With HSE06@PBE, we obtain for the (100) surface of matlockite PbFCl (P4/nmm) (4.0 Å film) an ionization potential of 7.6 eV.
Calculations on the (001) surface of α-Sn (Fd-3m) (10.0 Å film, hydrogen-capped) with revPBE yield a calculated bandgap of 0.4 eV. In the lab, bulk Sn (Fd-3m) shows a band gap of 0 eV (at an unstated temperature).
Calculations on the (11-20) facet of trigonal GaInPSb (P3m1) (8.4 Å slab) with r2SCAN meta-GGA yield an EA of 3.9 eV.
With PBE+D3, we obtain for the (111) facet of antifluorite lithium selenide (6.9 Å slab) an EA of 1.4 eV.